First-principles data

With vdW-DF-cx, we obtain for Au2Ge2Sr (Fmmm) a density of states within about 0.4 eV of the Fermi energy of 0.331 states/eV per atom.

Calculations on a neutral N monovacancy (V_{N}) (next to 4 Sc and 2 Ti) in N2ScTi (Pmmn) (supercell of 32 atoms) with DFT-PBE yield a density of states within about 0.4 eV of the Fermi energy of 0.318 states/eV per atom.

With DFT-PBE, we obtain for neutral antisite As on the Sb sublattice (As_{Sb}) in AsGaInSb (R3m) (supercell of 28 atoms) a density of states within about 0.4 eV of the Fermi energy of 0.108 states/eV per atom.

Calculations on Se on the C site (Se_{C}) (site 3 of 3) in C5Ti8 (R-3m) (sublattice concentration 1/10) with DFT-PBEsol yield a density of states within about 0.4 eV of the Fermi energy of 0.488 states/eV per atom.

Calculations on LiFeAs (P4/nmm) with DFT-PBEsol yield a density of states within about 0.4 eV of the Fermi energy of 0.634 states/eV per atom, a spin polarization near the Fermi level of -27.11 % and a maximum site-projected spin moment of 0.337 Bohr magnetons.

Calculations on CN4Ti4V (R3m) with DFT-PBE yield a density of states within about 0.4 eV of the Fermi energy of 0.468 states/eV per atom.

With DFT-PBEsol, we obtain for AgCuEu2P2 (P-6m2) a density of states within about 0.4 eV of the Fermi energy of 1.167 states/eV per atom, a spin polarization near the Fermi level of 81.36 % and a maximum site-projected spin moment of 6.548 Bohr magnetons.

With DFT-r2SCAN, we obtain for a neutral Sn vacancy (next to 4 Ge) in SnGeSi (P3m1) (24-atom cell) a density of states within about 0.4 eV of the Fermi energy of 0.278 states/eV per atom.

Calculations on Ag on the Cu site (Ag_{Cu}) in Al4Co2CuIr (R-3m) (sublattice concentration 1/4) with DFT-PBEsol (remark: doubtful) yield a density of states within about 0.4 eV of the Fermi energy of 0.467 states/eV per atom.

Calculations on Ga substituting for Ge in Ti4Si3Ge (Fmmm) (1 in 4) with r²SCAN+rVV10 yield a density of states within about 0.4 eV of the Fermi energy of 0.558 states/eV per atom.

Calculations on neutral antisite Si on the Ge sublattice (Si_{Ge}) in CGe3Si4 (P-43m) (supercell of 32 atoms) with RPBE yield a density of states within about 0.4 eV of the Fermi energy of 0.077 states/eV per atom.

Experiment gives MgMn6Sn6 (P6/mmm) an ordered moment of 2.32 μB (powder, for Mn, 2 K, neutron diffraction). With WC, we obtain for MgMn6Sn6 (P6/mmm) a density of states within about 0.4 eV of the Fermi energy of 0.730 states/eV per atom, a spin polarization near the Fermi level of -17.32 % and a maximum site-projected spin moment of 2.693 Bohr magnetons.

With DFT-r2SCAN, we obtain for AgLi3 (Fm-3m) a density of states within about 0.4 eV of the Fermi energy of 0.326 states/eV per atom.

With DFT-r2SCAN, we obtain for Ca3La3Pb2 (R-3m) a density of states within about 0.4 eV of the Fermi energy of 0.757 states/eV per atom.

With DFT-PBEsol, we obtain for a sheet of niobium diselenide (at an in-plane biaxial strain of -0.75%) (remark: doubtful) a density of states within about 0.4 eV of the Fermi energy of 0.705 states/eV per atom.

With DFT-PBE, we obtain for Laves phase Bi2K (remark: doubtful: the k-mesh, or the interpolation on it, may be too coarse) a density of states within about 0.4 eV of the Fermi energy of 0.302 states/eV per atom.

With DFT-PBE, we obtain for C2MoSi (P6_3mc) (remark: doubtful: the average over energy may be far from the value at the Fermi level itself, and can even change the other way) a density of states within about 0.4 eV of the Fermi energy of 0.510 states/eV per atom.

With DFT-PBEsol, we obtain for tricobalt tetrasulfide (I4_1/amd) a density of states within about 0.4 eV of the Fermi energy of 0.653 states/eV per atom.

With DFT-PBE, we obtain for Co3PdSi4 (R3) a density of states within about 0.4 eV of the Fermi energy of 0.351 states/eV per atom.

Calculations on Sn on the In site (Sn_{In}) (site 2 of 6) in As3In6PSb2 (Cm) (sublattice concentration 1/12) with DFT-PBEsol yield a density of states within about 0.4 eV of the Fermi energy of 0.398 states/eV per atom.

With MS2, we obtain for Ba on the K site (Ba_{K}) in Au5K (P6/mmm) (sublattice concentration 1/6) a density of states within about 0.4 eV of the Fermi energy of 0.250 states/eV per atom.

With LDA (VWN), we obtain for AgAl2Cu (P2/m) (+2.4% biaxial strain in the (001) plane, indexed on the ordered cell) a density of states within about 0.4 eV of the Fermi energy of 0.327 states/eV per atom.

Calculations on Ba2NbO6Ti (P4/mmm) with DFT-PBE yield a density of states within about 0.4 eV of the Fermi energy of 0.217 states/eV per atom.

With DFT-r2SCAN, we obtain for a substitutional Hf impurity (Hf_{Zr}) in α-zirconium (4.17% Hf doping) a density of states within about 0.4 eV of the Fermi energy of 0.926 states/eV per atom.

With GFN1-xTB (tight binding), we obtain for a neutral Ge monovacancy (V_{Ge}) (site 2 of 7) in Ge7Pb (P3m1) (supercell of 32 atoms) a density of states within about 0.4 eV of the Fermi energy of 0.309 states/eV per atom.

With PW91, we obtain for Li7Pb2 (Cmmm) a density of states within about 0.4 eV of the Fermi energy of 0.207 states/eV per atom.

Calculations on Li4Pt4ZnGa7 (Amm2) (middle pair) with DFT-PBE (remark: doubtful) yield a density of states within about 0.4 eV of the Fermi energy of 0.247 states/eV per atom.

With MS2, we obtain for Si2TaTi (R-3m) a density of states within about 0.4 eV of the Fermi energy of 0.532 states/eV per atom.

With DFT-PBE, we obtain for a neutral Ge monovacancy (V_{Ge}) (next to 1 Pd, 5 Pt and 2 Si) in Ge2PdPt3Si2 (Pm) (supercell of 32 atoms) a density of states within about 0.4 eV of the Fermi energy of 0.251 states/eV per atom.

Calculations on a neutral C interstitial (C_{i}) in γ-molybdenum monocarbide (supercell of 36 atoms) with DFT-PBE yield a density of states within about 0.4 eV of the Fermi energy of 0.218 states/eV per atom.

Calculations on N2TiW (Cm) with vdW-DF-C09 (remark: doubtful) yield a density of states within about 0.4 eV of the Fermi energy of 0.241 states/eV per atom.

With DFT-PBEsol, we obtain for a neutral Ba monovacancy (V_{Ba}) in hexagonal barium cobaltite (supercell of 30 atoms) a density of states within about 0.4 eV of the Fermi energy of 0.429 states/eV per atom, a spin polarization near the Fermi level of -71.35 %, a net spin magnetisation per cell of 8.001 Bohr magnetons and a maximum site-projected spin moment of 0.944 Bohr magnetons.